At the LDA level, Hf4Nb3 [Imm2] shows a density of states within about 0.2 eV of the Fermi energy of 1.319 states/eV per atom. When unstrained Fe (Im-3m) is measured, the volume is 11.64 Å³/atom (10 K, diffraction). At the PBEsol level, bcc Fe [Im-3m, no. 229] (+2% isotropic strain within the (001) plane) shows a V/N of 11.2 A^3/atom.